Simulation summary

Q: What does PET-OMat-S (machine-learned potential) give for rutile NbO2 (P42/mnm)?
A: The lowest optical phonon frequency at Γ (imaginary shown as negative) is 96.53 cm-1.

Task: estimate the GGA-PBE result for InSc<sub>2</sub>BN<sub>4</sub> (P3m1, No. 156).
Answer: direction-averaged hole mass m<sub>h</sub> (harmonic mean) 0.616 m_e

Task: estimate the r²SCAN result for LuScTa2O8 (P2).
Answer: cell volume per atom 12 Å3/atom

Q: What does PET-OMat-S (machine-learned potential) give for AlNbC<sub>2</sub> (P3m1, No. 156)?
A: The lowest optical phonon frequency at Γ (imaginary shown as negative) is 123.2 cm-1.

Q: What does GGA-PBE give for rutile (titanium dioxide)?
A: The density ρ is 4.139 g/cc, the ⟨d<sub>NN</sub>⟩ is 1.960 Å, the cell parameter a is 4.647 Å, the lattice constant c is 2.968 Å and the mean distance d<sub>avg</sub> of the 6 nearest atoms from the Ti site is 1.975 Å.
Measurements on it find a density of 4.2 g/cm³ (rutile, 293 K) and a = 4.593, c = 2.961 Å (rutile).

Q: What does DFT-LDA give for Hf<sub>2</sub>SnSiO<sub>8</sub> (I-4m2, No. 119) (+1% (001) biaxial strain)?
A: The cell parameter a is 6.698 Å, the lattice constant c is 6.283 Å, the density ρ is 7.444 g/cc, the ⟨d<sub>NN</sub>⟩ is 1.834 Å, the minimum first-shell distance around Hf is 2.052 Å and the longest Hf bond length in the first coordination shell is 2.183 Å.

Task: estimate the GGA-PBE result for fcc copper.
Answer: elastic tensor component C<sub>44</sub> 79.18 GPa, ν<sub>VRH</sub> 0.338, longitudinal wave velocity of the polycrystalline aggregate 4.870 km/s, transverse wave speed c<sub>T</sub> in a polycrystalline solid 2.409 km/s and elastic Debye temperature θ<sub>D</sub> 352.1 K
Measurements on Cu (Fm-3m) find a C44 of 75.3 GPa (fcc), a Poisson's ratio of 0.36 (>99.95% purity), a longitudinal speed of sound of 4760 m/s (298 K, annealed), a transverse speed of sound of 2.326 km/s (fcc, resonant ultrasound spectroscopy) and a Debye temperature of 345 K (0 K, from elastic constants).

Task: estimate the GGA-PBE result for Ba<sub>2</sub>VNbO<sub>6</sub> (P4/mmm, No. 123).
Answer: magnetic moment per atom 0.2 Bohr magnetons per atom